Formula, Space group, System, lab value, Functional, Result
rhombohedral Zn2GeSnO6, "R3, no. 146", -, -, MACE-MPA-0+D3(BJ) (machine-learned potential), heat of formation -1.7 eV/atom
In5Al2N5Sb2, R3m, -, -, r2SCAN, average volume per atom 19 A^3/atom
GeO, -, sheet, -, PBEsol, ionization energy 5.7 eV
GeSSe, P3m1, -, -, PET-MAD-S 1.6+D3(BJ) (machine-learned potential), bulk modulus K 39 GPa
ZrS2, -, "sheet, +0.75% equibiaxial in-plane strain", -, PBEsol, ionization energy 6.4 eV
NiCuAl2, P3m1, -, -, SCAN, calculated E_gap 0.0 eV
cubic BaFe4Sb12, "Im-3, no. 204", -, "band gap = 0 eV (a metal, no gap)", PBEsol, calculated E_gap 0.0 eV
cubic InAlO3, "Pm-3m, no. 221", under an applied pressure of 6 GPa, -, PBEsol, average volume per atom 10 A^3/atom
CsRbMnCl4, I4mm, spins ferromagnetic, -, PBE, heat of formation -1.7 eV/atom
MgZn4O5, Imm2, +2.4% uniaxial strain along [010], -, r2SCAN, electron effective mass m* 0.23 mₑ
SnGe, F-43m, -, -, SevenNet-l3i5 (machine-learned potential), average volume per atom 29 A^3/atom
cubic PbNbO3, "Pm-3m, no. 221", -, -, PBEsol, bulk modulus K 196 GPa